Computed values

Q: What does PET-MAD-S 1.6 (machine-learned potential) give for orthorhombic Hf₂Te₂H₃F [Fmmm]?
A: The bulk modulus is 59 GPa.

Q: What does PBE give for cubic SrSn₃ [Pm3̄m]?
A: The formation energy is -0.39 eV/atom.

Q: What does LDA give for the (010) face of orthorhombic CdHgZnTe₃ [Imm2] (film thickness 6.7 Å) (remark: doubtful: it includes the strain energy of another functional's geometry)?
A: The surface energy is 0.34 J/m2.

Q: What does LDA give for orthorhombic Co₄HfZrSi₂Ge₂ [Amm2]?
A: The density of states within about 0.4 eV of the Fermi level is 0.619 states/eV per atom and the energy of mixing from Co4HfZrSi4 and Co4HfZrGe4 in the Cmmm structure is 1.853 meV/atom.

Q: What does revPBE give for a free-standing 2D crystal of SnTeSe (remark: doubtful: it includes the strain energy of another functional's geometry)?
A: The energy of mixing from SnTe2 and SnSe2 as such sheets is 10.18 meV/atom.

Task: estimate the LDA result for orthorhombic ZrPtGe₂ [Pmma].
Answer: density 10.69 g/cm³, mean distance to the nearest neighbour 2.637 Å, lattice constant a 7.512 Å, lattice constant b 3.710 Å, lattice constant c 4.811 Å and mean distance from Ge to its 8 nearest neighbours 2.722 Å

Q: What does PET-OMat-S (machine-learned potential) give for monoclinic AuCoNi₂Sn₄ [P2/m]?
A: The shear modulus (Hill average) is 36.53 GPa, the Young's modulus (Hill average) is 97.94 GPa, the highest zone-centre vibration of the computed cell is 250.8 cm⁻¹, the energy of mixing from AuNi3Sn4 and AuCo3Sn4 in the P2/m structure is -5.808 meV/atom, the Poisson's ratio (Hill average) is 0.340 and the longitudinal speed of sound in a polycrystal is 4.013 km/s.

Q: What does PBEsol+D3 give for a neutral vacant Si site in monoclinic SnSi₂O₆ [C2/c] (supercell of 36 atoms)?
A: The net spin moment of the cell is 4 μB and the largest spin moment on one atom is 1.210 μB.

Task: estimate the r2SCAN+rVV10 result for ZrGa3 [I4/mmm].
Answer: density of states within about 0.2 eV of the Fermi level 0.258 states/eV per atom and mean Fermi velocity 7.907 10⁵ m/s

Task: estimate the PBE result for the (101̄1) face of trigonal Te [P3₁21] (film thickness 8.4 Å).
Answer: work function 5.19 eV
Experiment gives Te (P3121) a work function of 4.8 eV (approximate value).

Q: What does PET-OMat-S+D3(BJ) (machine-learned potential) give for the (112̄0) face of rhombohedral MgCd₂Zn₂Te₅ [R3m] (film thickness 4.5 Å)?
A: The surface energy is 0.35 J/m2.

Task: estimate the r2SCAN result for monoclinic CdZnTe₂ [Cm].
Answer: lattice constant a 14.82 Å, lattice constant b 4.462 Å, lattice constant c 7.791 Å, density 5.663 g/cm³, mean distance to the nearest neighbour 2.696 Å and β of the conventional cell 99.76 °

Task: estimate the LDA result for rhombohedral ScAlO₃ [R3̄].
Answer: volume 9.8 Å³/atom
When ScAlO3 (Pnma) is measured, the volume is 9.30 Å³/atom (293 K, diffraction).

Task: estimate the PBEsol result for the (001) face of orthorhombic Co₂P (film thickness 13.1 Å).
Answer: mean distance to the nearest neighbour 2.166 Å, distance between the film's outermost nuclei 11.56 Å and shortest distance between two atoms 2.120 Å

Q: What does PBEsol give for half-Heusler LuNiSb [F4̄3m]?
A: The formation energy is -0.90 eV/atom.

Task: estimate the PBE result for neutral antisite Br on the Mo sublattice in cubic MoSBr [F4̄3m] (supercell of 24 atoms).
Answer: mean outward shift of the defect site's first shell of neighbours 0.527 Å and largest shift of a host atom 0.589 Å

Task: estimate the optB88-vdW result for orthorhombic Ta₃Nb₂Si₂C₃ [Imm2].
Answer: formation energy -0.16 eV/atom

Q: What does PBE give for Sn substituting for Ga (site 1 of 2) in Ga2InBAs4 [Pm] (1 in 8) (remark: doubtful: it includes the strain energy of another functional's geometry)?
A: The substitution energy is 0.87 eV.

Task: estimate the PBE result for the (100) surface of Ga3PAs2 [Imm2] (8.0 Å film).
Answer: electron affinity 3.94 eV

Q: What does PBE give for monoclinic Si₅GeN₈ [Pm]?
A: The volume is 11.0 Å³/atom.

Q: What does PW91 give for TiGeSi [C2/c]?
A: The density of states within about 0.2 eV of the Fermi level is 0.360 states/eV per atom.

Task: estimate the Stillinger-Weber (force field) result for the (112̄0) face of rhombohedral Cd₅SSe₂Te₂ [R3m] (film thickness 8.9 Å).
Answer: surface energy 0.67 J/m2

Task: estimate the LDA result for a free-standing 2D crystal of monoclinic InGaSe₂ [Cm] (2-layer-thick film).
Answer: calculated smallest direct gap 1.075 eV

Q: What does HSE06@PBE give for orthorhombic GeSe?
A: The calculated band gap is 1.14 eV.
Experimentally, GeSe (Pnma) has a band gap of 1.0 eV (single crystal, optical absorption).